First-principles data

AgZr2 (space group I4/mmm, no. 139)
functional: optB86b-vdW
lattice constant a: 3.232 Å
lattice constant c: 12.020 Å
lab value: a = 3.253 Å (C11b)

PrScO3 (space group Pnma)
functional: BEEF-vdW
lattice constant a: 5.859 Å
lattice constant b: 8.127 Å
lattice constant c: 5.659 Å
lab value: a = 5.78, b = 8.025, c = 5.608 Å (298 K, diffraction, on the paper's own axes)

Co3Al2Si3O12 (space group Ia-3d)
functional: AM05
lattice constant a: 11.431 Å
lab value: a = 11.46 Å (diffraction)

hexagonal B2Re
functional: MS2
lattice constant a: 2.882 Å
lattice constant c: 7.480 Å
lab value: a = 2.899, c = 7.475 Å (powder, 300 K, X-ray diffraction)

smithsonite (ZnCO3) (space group R-3c)
functional: r2SCANh
lattice constant a: 4.639 Å
lattice constant c: 14.943 Å
lab value: a = 4.653 Å (smithsonite)

AuCdCsS2 (space group Cmme, no. 67)
functional: r2SCAN
lattice constant a: 6.672 Å
lattice constant b: 14.136 Å
lattice constant c: 6.129 Å
lab value: a = 6.583, b = 14.055, c = 6.037 Å (diffraction, on the paper's own axes)

CuAl2-type FeGe2
functional: LAK
lattice constant a: 6.052 Å
lattice constant c: 4.996 Å
lab value: a = 5.9, c = 4.94 Å (tetragonal)

NaSb (space group P21/c)
functional: r2SCAN+D3
lattice constant a: 6.694 Å
lattice constant b: 6.275 Å
lattice constant c: 12.304 Å
cell angle β: 117.04 degrees
lab value: a = 6.8, b = 6.34, c = 12.48 Å (experimental cell quoted from Crystal Structures 1, on the paper's own axes)